cubic NaAu<sub>3</sub>ZrTe<sub>4</sub> (P-43m)
functional: HSE06+SOC
theoretical widest gap near the Fermi level: 1.415 eV
theoretical gap between filled and empty levels: 1.415 eV

monoclinic K<sub>2</sub>CdN<sub>12</sub> (C2/m)
functional: DD-RSH-CAM
theoretical widest gap near the Fermi level: 6.657 eV
theoretical gap between filled and empty levels: 6.657 eV

monoclinic Cs<sub>2</sub>TeO<sub>2</sub>F<sub>4</sub> (C2/m), neutral vacancy on the fluorine sublattice, 36-atom simulation cell
functional: r2SCAN meta-GGA
theoretical widest gap near the Fermi level: 1.502 eV
theoretical gap between filled and empty levels: 1.502 eV

tetragonal ScAgSe<sub>2</sub> (P-42<sub>1</sub>m)
functional: r2SCAN meta-GGA
theoretical widest gap near the Fermi level: 0.798 eV
theoretical gap between filled and empty levels: 0.798 eV

OII-HfO<sub>2</sub>, titanium on the hafnium site, 1 out of 16
functional: PBE0
theoretical widest gap near the Fermi level: 5.091 eV
theoretical gap between filled and empty levels: 5.091 eV
measured: HfO2 (phase not stated): band gap 6.0 eV (gate dielectric)

orthorhombic Cs<sub>2</sub>Li<sub>3</sub>GaO<sub>4</sub> (Ibam)
functional: RS-DDH
theoretical widest gap near the Fermi level: 6.731 eV
theoretical gap between filled and empty levels: 6.731 eV

alpha-NaVO<sub>3</sub> (C2/c)
functional: HISS
theoretical widest gap near the Fermi level: 5.607 eV
theoretical gap between filled and empty levels: 5.607 eV
measured: band gap 3.1 eV (powder, 295 K, diffuse reflectance)

monoclinic Sr<sub>2</sub>HgO<sub>2</sub>Br<sub>2</sub> (C2/m), zinc on the mercury site, 1 out of 4
functional: HSE06 hybrid DFT
theoretical widest gap near the Fermi level: 4.628 eV
theoretical gap between filled and empty levels: 4.628 eV

orthorhombic Cu<sub>2</sub>GaAlO<sub>4</sub> (Pmma), neutral antisite copper on the gallium sublattice, 32-atom simulation cell
functional: M08-HX
remark: doubtful
theoretical widest gap near the Fermi level: 3.256 eV
theoretical gap between filled and empty levels: 3.256 eV
measured: undoped CuAl0.5Ga0.5O2 (alloy, R-3m): band gap 2.84 eV (optical absorption)

orthorhombic AgAlO<sub>2</sub> (Pna2<sub>1</sub>)
functional: r2SCAN+D3(BJ)
theoretical widest gap near the Fermi level: 1.290 eV
theoretical gap between filled and empty levels: 1.290 eV
measured: band gap 2.8 eV (powder)

monoclinic NaY<sub>2</sub>AgSe<sub>4</sub> (P2/m), neutral vacancy on the silver sublattice, 32-atom simulation cell
functional: r2SCAN meta-GGA
theoretical widest gap near the Fermi level: 2.088 eV
theoretical gap between filled and empty levels: 0.000 eV

rhombohedral Ca<sub>2</sub>AgO<sub>6</sub>At (R3), selenium on the astatine site, 1 out of 4
functional: HSE06 hybrid DFT
theoretical widest gap near the Fermi level: 2.113 eV

triclinic InNH<sub>5</sub>OF<sub>4</sub> (P-1), neutral vacancy on the fluorine sublattice (site 1 of 4), 24-atom simulation cell
functional: r2SCAN0
theoretical widest gap near the Fermi level: 3.882 eV
theoretical gap between filled and empty levels: 2.296 eV
net spin moment of the cell: 0.996 μB
largest spin moment on one atom: 0.399 μB

Bi<sub>5</sub>SbS<sub>3</sub>Te<sub>6</sub>, sheet
functional: HSE03
theoretical widest gap near the Fermi level: 1.009 eV
theoretical gap between filled and empty levels: 1.009 eV

tetragonal SrTeO<sub>4</sub> (I4<sub>1</sub>/a)
functional: HSE06 hybrid DFT
theoretical widest gap near the Fermi level: 4.429 eV
theoretical gap between filled and empty levels: 4.429 eV

monoclinic NiC<sub>2</sub>N<sub>2</sub>S<sub>2</sub> (C2/m), platinum on the nickel site, 1 out of 4
functional: HSE06 hybrid DFT
theoretical widest gap near the Fermi level: 2.345 eV
theoretical gap between filled and empty levels: 2.345 eV
net spin moment of the cell: 6 μB
largest spin moment on one atom: 1.578 μB
measured: undoped NiC2N2S2 (C2/m): band gap 2.5 eV (powder, diffuse reflectance)

rhombohedral La<sub>6</sub>IrO<sub>12</sub> (R-3), neutral vacancy on the oxygen sublattice (next to 4 La), 38-atom simulation cell
functional: HISS
remark: doubtful
theoretical widest gap near the Fermi level: 2.662 eV

rhombohedral Ba<sub>3</sub>NiO<sub>4</sub> (R-3c)
functional: HSE06 hybrid DFT
remark: doubtful
theoretical widest gap near the Fermi level: 3.534 eV

stannite Cu<sub>2</sub>CdGeTe<sub>4</sub>, gold on the copper site, Au doping level: 6.25%
functional: HSE06 hybrid DFT
theoretical widest gap near the Fermi level: 0.684 eV
theoretical gap between filled and empty levels: 0.684 eV

orthorhombic Ag<sub>2</sub>HgSnSe<sub>4</sub> (Pmn2<sub>1</sub>), tellurium on the silver site, 1 out of 8
functional: evGW0@r2SCAN
theoretical widest gap near the Fermi level: 0.373 eV
theoretical gap between filled and empty levels: 0.373 eV

monoclinic HCuTlSeO<sub>5</sub> (P2<sub>1</sub>/m), lead on the thallium site, 1 out of 4
functional: LDA+U
remark: not the ground state; doubtful
theoretical widest gap near the Fermi level: 1.105 eV

monoclinic TiSi<sub>3</sub>O<sub>8</sub> (C2), neutral silicon self-interstitial, 24-atom simulation cell
functional: HSE06 hybrid DFT
theoretical widest gap near the Fermi level: 2.921 eV
theoretical gap between filled and empty levels: 2.198 eV

BaPbTi2O6 (Amm2)
functional: DD-r2SCANH
theoretical widest gap near the Fermi level: 4.000 eV
theoretical gap between filled and empty levels: 4.000 eV

Ga5AlPSb5 (P1)
functional: r2SCAN50
theoretical widest gap near the Fermi level: 2.228 eV
theoretical gap between filled and empty levels: 2.228 eV

BaO2 (Cmce), neutral O vacancy (site 2 of 2), 24-atom cell
functional: HSE12s
theoretical widest gap near the Fermi level: 4.542 eV
theoretical gap between filled and empty levels: 4.542 eV

hexagonal CsPbCO<sub>3</sub>F (P-6m2), silicon on the carbon site, 1 out of 6
functional: r2SCAN meta-GGA
remark: doubtful: the cell's symmetry or starting geometry may have kept it from a lower structure
theoretical widest gap near the Fermi level: 4.081 eV
theoretical gap between filled and empty levels: 4.081 eV
measured: undoped CsPbCO3F (P-6m2): band gap 4.1 eV (experimental value quoted from Tran et al. 2014)

alpha-rhombohedral B, substitutional lithium (6-fold site), 1 out of 48
functional: HISS
theoretical widest gap near the Fermi level: 0.992 eV
theoretical gap between filled and empty levels: 0.992 eV
measured: undoped B (β-rhombohedral, R-3m): band gap 1.45 eV (indirect interband, 10B enriched, extrapolated to 0 K)

GaAl3N4 (P-4m2)
functional: HSE06 hybrid DFT
theoretical widest gap near the Fermi level: 4.453 eV
theoretical gap between filled and empty levels: 4.453 eV
measured: Al0.75Ga0.25N (alloy, wurtzite, P63mc): band gap 5.25 eV (film, 300 K, deep-UV photoluminescence)

tetragonal MgAg<sub>2</sub>GeO<sub>4</sub> (I-4)
functional: HSE06 hybrid DFT
theoretical widest gap near the Fermi level: 1.992 eV
theoretical gap between filled and empty levels: 1.992 eV

orthorhombic YSc<sub>2</sub>In<sub>3</sub>N<sub>6</sub> (Pmmm), carbon on the nitrogen site (next to 2 In and 4 Sc), 1 out of 12
functional: HSE06 hybrid DFT
theoretical widest gap near the Fermi level: 0.676 eV
theoretical gap between filled and empty levels: 0.000 eV

CuI2O6 (P21), N substituting for O (site 3 of 6), 1 in 24
functional: HSE06 hybrid DFT
remark: doubtful
theoretical widest gap near the Fermi level: 2.542 eV

monoclinic FeC<sub>6</sub>N<sub>6</sub>H<sub>8</sub>O<sub>2</sub> (C2/m)
functional: HISS
remark: doubtful
theoretical widest gap near the Fermi level: 4.584 eV